First-principles data

In2ZrF6 in P-3m1 (-2.4% biaxial strain in the (0001) plane) was studied in r2SCAN+rVV10, where its strain perpendicular to the (0001) plane equals 2.567 %.
Measurements on Mn3Pt (Pm-3m) find an ordered moment of 3 μB (for Mn, give or take 0.3, at 77 K, by neutron diffraction, on a powder). Within MGGAC, Mn3Pt in Pm-3m, #221 is found to have an electronic density of states near the Fermi level (within about 0.4 eV) of 1.024 states/eV per atom, a spin polarisation of the electronic states near the Fermi level of 13.49 % and a maximum spin magnetic moment on a single atom of 3.329 μ_B.
MgYNO in P4/mmm, #123 was studied in DFT-PBEsol, where its bulk modulus K equals 158 GPa.
ordered In0.25Ga0.5Al0.25As in I-42m, #121 was studied in DFT-PBEsol, where its volume per atom equals 24.0 Å³ per atom.
Within GAM, Mo2RuCu in Cmmm is found to have a calculated band gap of 0.00 eV.
ordered ReS0.5Te1.5 in P-3m1, #164 was studied in hybrid DFT (HSE06) (remark: doubtful: it includes the strain energy of another functional's geometry), where its formation energy from the elements equals 0.10 eV per atom.
Within DFT (LDA), chalcopyrite CdGeP2 is found to have a minimum optical phonon frequency ω_min at the Γ point (imaginary modes negative) of 62.12 cm⁻¹.
CsLiCdS2 in P3m1 was studied in PET-MAD-S 1.6 (machine-learned potential) (remark: without LO-TO splitting), where its highest Γ-point phonon frequency equals 320 cm⁻¹.
Within PET-OMat-S (machine-learned potential), CaPdCu2 in R3m, #160 is found to have a formation energy from the elements of -0.28 eV per atom.
When HfO2 (phase not stated) is measured, the formation enthalpy is -266 kcal/mol (298 K). HfO2 in Pmn2_1, #31 was studied in DFT (r2SCAN), where its formation energy from the elements equals -3.76 eV per atom.
Within DFT-PBEsol, SrCaCu2 in Amm2 (remark: without LO-TO splitting) is found to have a highest Γ-point phonon frequency of 185 cm⁻¹.
Within DFT (r2SCAN), MnHfBr6 in R-3, #148 is found to have a magnetic moment of 0.62 Bohr magnetons per atom.
La2AgC in R-3m, #166 was studied in DFT (r2SCAN), where its electronic density of states near the Fermi level (within about 0.2 eV) equals 0.756 states/eV per atom, its ⟨v_F⟩ equals 3.073 10⁵ m/s, its isotropically averaged Drude plasma energy equals 3.022 eV, its intraband plasma energy for polarisation parallel to the basal plane equals 3.499 eV, its Drude ħω_p (c-axis component) equals 1.704 eV and its orientationally averaged ρλ figure of merit equals 19.73 10⁻¹⁶ Ω m².
Within BLYP, In5P2AsBi2 in R3m, #160 is found to have a calculated band gap of 0.00 eV.
Within PBEsol+SOC, CePdBi in P6_3/mmc, #194 is found to have an electronic density of states near the Fermi level (within about 0.2 eV) of 2.598 states/eV per atom, a maximum spin magnetic moment on a single atom of 0.823 μ_B and a magnitude of the largest atomic orbital magnetic moment of 0.631 μ_B.
KLi2CuO2 in I4/mmm was studied in DFT (r2SCAN), where its formation energy from the elements equals -1.39 eV per atom.
Ba2AgP in R3m was studied in WC, where its formation energy from the elements equals -0.61 eV per atom.
Measurements on unstrained BP (zinc blende, F-43m) find a band gap of 2.0 eV. Within DD-r2SCANH, wurtzite BP (+1.5% biaxial strain in the (11-20) plane) is found to have a calculated band gap of 1.75 eV.
In experiments on unstrained MgAl2O4 (spinel, Fd-3m), the static permittivity is 8 (ceramic). normal spinel MgAl2O4 (+2.4% uniaxial strain along [111]) was studied in DFT-PBEsol, where its ε_s equals 8.6.
MnNi3Ga2 in P-3m1, #164 (-0.75% biaxial strain in the (0001) plane) was studied in DFT (LDA), where its magnetic moment equals 0.64 Bohr magnetons per atom.
Within PBE0, LiSrP in P-6m2, #187 is found to have a calculated band gap of 2.09 eV.
Within DFT (r2SCAN), TaNi2Si2 in I4/mmm, #139 is found to have an electronic density of states near the Fermi level (within about 0.2 eV) of 0.440 states/eV per atom, a G_H of 88.53 GPa, an E_Hill of 234.1 GPa, a C11 of 295.5 GPa, a C12 of 181.2 GPa and a C13 of 170.1 GPa.
RaPbSO6 in P312, #149 was studied in DFT (LDA), where its average high-frequency dielectric constant equals 4.220 and its orientationally averaged refractive index in the long-wavelength limit equals 2.054.
Within MS0, BaAl2Po4 in I422, #97 is found to have a harmonic mean of the directional hole effective masses of 0.251 m_e.